Calculations on α-cristobalite GeO2 (space group P4_12_12, no. 92) with SevenNet-l3i5 (machine-learned potential) yield a mean atomic volume of 15.8 A^3/atom. When GeO2 (P42/mnm) is measured, the volume is 9.21 Å³/atom (diffraction). Calculations on Ni6FePt (space group Cmmm, no. 65) with DFT (PBE) yield a magnetic moment per atom of 0.87 μB per atom. With PET-OMAD-S (machine-learned potential), we obtain for ordered Si0.5Ge0.5 (space group P3m1, no. 156) a mean atomic volume of 21.2 A^3/atom. Calculations on AgCuAl2 (space group R3m) with PET-OMat-S (machine-learned potential) yield a second-order elastic constant C44 of 49.12 GPa, a Poisson's ratio νH in the Hill approximation of 0.308, a polycrystalline P-wave velocity of 5.165 km s⁻¹, an aggregate shear-wave velocity VS of 2.720 km s⁻¹ and a Debye temperature ΘD from the average sound velocity of 363.1 K. With r2SCAN meta-GGA, we obtain for Zr2Rh4AlSb (space group R-3m) (+2% biaxial strain in the (0001) plane) a strain perpendicular to the (0001) plane of -2.262 %. Calculations on α-Si3N4 (-1% uniaxial strain along [11-20]) with DFT (PBEsol) yield a strain energy Es of 1.142 meV atom⁻¹ and a tension-positive uniaxial stress of -3.321 GPa. With DFT (PBEsol), we obtain for NbVCN (space group P4/mmm, no. 123) (-1.2% biaxial strain in the (001) plane) a unit-cell edge length a of 2.970 Å, a unit cell dimension c of 4.344 Å, a density of 7.360 g/cc, an average nearest-neighbor distance of 2.100 Å, a smallest first-neighbour distance of vanadium of 2.100 Å and a largest V–ligand distance in the first coordination shell of 2.172 Å. Calculations on 3R-MoS2 (space group R3m, no. 160) (+2.25% shear strain between [0001] and [11-20]) with PBE+D3(BJ) yield an average nearest-neighbor distance of 2.398 Å, a smallest first-neighbour distance of molybdenum of 2.397 Å and a largest Mo–ligand distance in the first coordination shell of 2.402 Å. Calculations on HfSi5Ge6 (space group C2, no. 5) with r2SCAN meta-GGA yield a mean atomic volume of 22.6 A^3/atom. With PBE+D3(BJ), we obtain for ZrS2 (space group P63mc) a direction-averaged hole mass mh (harmonic mean) of 0.689 m_0. Calculations on a sheet of As2Te3 with PBE+D3 yield a min. optical phonon freq. at Γ (imag. as negative) of 37.57 cm-1. With DFT (PBE), we obtain for L12 Pt3Ga (space group Pm-3m) a ΔEf of -0.43 eV/atom. In experiments on Pt3Ga (Pm-3m), the formation enthalpy is -165 kJ/mol (powder, direct synthesis calorimetry at 1373 K).